formula	symmetry	case	theory	remark	result	experimental value
Zn4ZrSb2As2	P4/mmm	(001) biaxial strain, ε = -3%	PBEsol	-	density of states within about 0.2 eV of the Fermi energy 0.378 states/eV per atom; half-trace of the in-plane stress tensor (compression negative) -4.164 GPa	-
ordered Hf0.6Zr0.4S2	-	two-dimensional (2D) nanosheet, uniaxial Δa/a_0 = +0.5%, with a the shortest lattice vector	r2SCAN	-	reciprocal of the direction-averaged inverse hole effective mass 0.282 m₀; E_strained − E_unstrained 0.209 meV per atom; 2D uniaxial stress σ (positive in tension) 0.410 N/m	-
Cu (copper)	Fm-3m	uniaxial ε_[110] = +1.6%, ε_⊥ = 0	EAM (force field)	-	E_strained − E_unstrained 1.989 meV per atom; σ (uniaxial, tension positive) 3.288 GPa	-
HfTi2VS8	Pmmm	-	PBE	-	density of states within about 0.4 eV of the Fermi energy 0.375 states/eV per atom; spin polarisation of the electronic states near the Fermi level 56.85 %; max. atomic spin moment m_s 0.981 μ_B	-
ordered PbZr0.5Ti0.5O3	Pmm2	-	PBEsol	-	unit-cell parameter a 4.004 Å; b-axis lattice constant 7.935 Å; cell parameter along the c axis 4.262 Å; density ρ 7.965 g/cc; mean nearest-neighbour distance 2.032 Å; minimum distance from O to its nearest neighbors 1.765 Å	-
AlTaO4 (aluminum tantalate)	P-4m2	at p = 6 GPa	PBEsol	-	volume 9.5 A^3/atom	AlTaO4 (C2/m) at ambient pressure: volume = 11.73 Å³/atom (diffraction)
Mg3NiSi2O8	Pmc2_1	-	PBEsol	-	net spin moment 0.14 μ_B/atom	-
ordered GaTe0.5Se0.5	P-6m2	at p = 2 GPa	PBE+D3(BJ)	-	wavenumber of the lowest-lying optical phonon at the Brillouin zone centre (negative if imaginary) 25.56 cm^-1	-
Mg6AuAg	I4/mmm	-	r²SCAN+D4	-	calculated energy gap 0.00 eV	-
Nb3WSi8	Immm	in the unit cell of Mo3WSi8	r2SCAN	-	density of states within about 0.4 eV of the Fermi energy 0.252 states/eV per atom	-
In5AlP6	P3m1	-	PET-MAD-S 1.6 (machine-learned potential)	-	E_form -0.41 eV per atom	-
NbMoN2	P-6m2	at p = 2.5 GPa	MACE-MPA-0 (machine-learned potential)	-	volume 10.4 A^3/atom	-
Ni4AgCuSn2	R-3m	uniaxial ε_[1-100] = +2.4%, ε_⊥ = 0	PET-OMat-S (machine-learned potential)	-	E_strained − E_unstrained 5.196 meV per atom; σ (uniaxial, tension positive) 4.747 GPa	-
Li4AgInPb2	R-3m	-	PET-OMat-S (machine-learned potential)	-	Hill-averaged shear modulus G_H 14.54 GPa; Hill-averaged Young's modulus 38.15 GPa; elastic modulus C11 63.18 GPa; elastic modulus C12 23.51 GPa; elastic modulus C13 15.25 GPa; elastic modulus C33 69.85 GPa	-
NbWCN	Pmm2	(010) biaxial strain, ε = -3%	r2SCAN	without LO-TO splitting	highest optical phonon frequency at Γ 709 cm^-1	-
Cu3Ni	I4/mmm	+1% uniaxial strain along [100]	r2SCAN	doubtful: the average over energy may be far from the value at the Fermi level itself, and can even change the other way	density of states within about 0.2 eV of the Fermi energy 0.427 states/eV per atom	-